Computed values

Compound & Symmetry & System & experiment & Method & Remark & Highest phonon wavenumber at q = 0 (without LO–TO splitting) [cm^-1] \\
\hline
SrAgLiGe2 & I-4m2 & using the SrAgCuGe2 cell parameters & - & DFT (PBEsol) & without LO-TO splitting & 379 \\
Ti2W3 & R-3m & (0001)-plane biaxial strain: +1% & - & DFT (PBEsol) & without LO-TO splitting & 272 \\
Cd2Sn2AsSb3 & C2 & under uniaxial strain of -1.5% in the [100] direction & - & DFT (PBEsol) & without LO-TO splitting & 208 \\
MnCo4Ga3 & R-3m & - & - & SevenNet-0 (machine-learned potential) & without LO-TO splitting & 223 \\
SiS2 & Pna2_1 & (001) biaxial strain, ε_∥ = +1.5%, ε_⊥ = 0 & unstrained SiS2 (bulk chain structure of edge-sharing tetrahedra, Ibam): highest zone-centre phonon = 630 cm⁻¹ (Raman) & HSE06 hybrid DFT & without LO-TO splitting & 579 \\
TiO & P-62m & -2.4% biaxial strain in the (10-10) plane, other dimensions held & - & r2SCAN meta-GGA & without LO-TO splitting & 627 \\
Ba2TiPdO6 & Fm-3m & - & - & PET-OMat-S+D3(BJ) (machine-learned potential) & without LO-TO splitting & 673 \\
Mg2Cd5STe6 & R3m & (0001)-plane biaxial strain: +1.2% & - & r2SCAN meta-GGA & without LO-TO splitting & 359 \\
CaCd2Zn2Te5 & R3m & under uniaxial strain of -1.5% in the [0001] direction & - & HSE06 hybrid DFT & without LO-TO splitting & 233 \\
VSnS2Se2 & Pm & under an applied pressure of 6 GPa & - & r2SCAN+D3(BJ) & without LO-TO splitting & 327 \\
Cu2In4SbPTe4 & C222 & - & - & PET-MAD-S 1.6 (machine-learned potential) & without LO-TO splitting & 297 \\
HgZn3S2Se2 & Pm & - & - & r2SCAN meta-GGA & without LO-TO splitting & 319 \\
hcp Au & - & +1% strain along [11-20], no Poisson relaxation & - & HSE06 hybrid DFT & without LO-TO splitting & 140 \\
MgCdS2 & R-3m & - & - & r2SCAN meta-GGA & without LO-TO splitting & 388 \\
Cd5ZnSSe5 & R3 & - & - & HSE12s & without LO-TO splitting & 271 \\
K2NiF4-type Ba2SnO4 & - & [001]–[100] shear strain: +3% & - & DFT-LDA & without LO-TO splitting & 646 \\
Ge2Si3C3 & P3m1 & - & - & GFN1-xTB (tight binding) & without LO-TO splitting & 699 \\
Zr2NbN & P6_3/mmc & - & - & PET-OMAD-S (machine-learned potential) & without LO-TO splitting & 514 \\
Al4N3P & Pm & (001) biaxial strain, ε_∥ = +3%, ε_⊥ = 0 & - & HISS & without LO-TO splitting & 710 \\
Al3PAs2 & Imm2 & under an applied pressure of 8 GPa & - & r2SCAN meta-GGA & without LO-TO splitting & 473 \\
Ni2Al & Cmc21 & at 10 GPa & - & MACE-MPA-0 (machine-learned potential) & without LO-TO splitting & 387 \\
K3F2Br & Immm & +4.5% uniaxial strain along [100], other dimensions held & - & r2SCAN meta-GGA & without LO-TO splitting & 220 \\
TiRu3 & Pm-3m & - & - & r2SCAN meta-GGA & without LO-TO splitting & 232 \\
LaPdMnGe2 & I-4m2 & under an applied pressure of 10 GPa & - & r2SCAN meta-GGA & without LO-TO splitting & 257 \\
ScInAl2N4 & P-4m2 & under an applied pressure of 5 GPa & - & DFT (PBEsol) & without LO-TO splitting & 758 \\
Cd2HgZn3Te6 & P3m1 & - & - & PET-OMat-S (machine-learned potential) & without LO-TO splitting & 179 \\
MgAuGa & F-43m & - & - & DFT-LDA & without LO-TO splitting & 246 \\
Hf2PtS6 & P-3m1 & under uniaxial strain of -1% in the [11-20] direction & - & rVV10 & without LO-TO splitting & 325 \\
CsPSSe2 & Immm & - & - & r2SCAN meta-GGA & without LO-TO splitting & 518 \\
MgZr3N & Pmmm & - & - & PET-OMAD-S (machine-learned potential) & without LO-TO splitting & 578 \\
Ga2AlAs3 & P3m1 & - & - & HSE06 hybrid DFT & without LO-TO splitting & 385 \\
TiVGe & I4/mmm & - & - & SevenNet-0 (machine-learned potential) & without LO-TO splitting & 238 \\